Calculated properties

formula; symmetry; system; method; volume per atom [Å³/atom]; lab value
ScPt3Al2; P4/mmm; -; vdW-DF-C09; 15; -
Ca6PtAg; Amm2; -; PBEsol; 31; -
AgNCO; Cmcm; +0.8% biaxial strain in the (010) plane; r²SCAN+D4; 15; -
Ag2Al2SeS3; C2; -; PET-OMAD-S (machine-learned potential); 21; -
BiAlF6; R-3; at 8 GPa; r2SCAN; 12; -
BaHgPH; P4/nmm; -; HSE06; 22; -
SrMgSi3; I-4m2; -; r2SCAN; 21; -
Si2GeSn; Cm; -1% uniaxial strain along [010]; GFN1-xTB (tight binding); 24; -
In5GaP5Sb; Pmm2; -; r2SCAN; 26; -
W3Mo; Pm-3n; -; MS-B86bl; 16; -
VMoIrRh; Pmmm; -; r2SCAN; 14; -
coloradoite (HgTe); -; -0.5% uniaxial strain along [110]; B3PW91; 36; unstrained HgTe (F-43m): volume 33.85 Å³/atom (diffraction)
Ga2Al2AsSb3; P3m1; -2% biaxial strain in the (11-20) plane; PET-MAD-S 1.6 (machine-learned potential); 27; -
CoCuAl2; Pmc21; -; optB88-vdW; 13; -
SnPt2S2Se4; C2/m; -; SCAN+rVV10; 22; -
B4N2AsP; Pm; -; r2SCAN; 9; -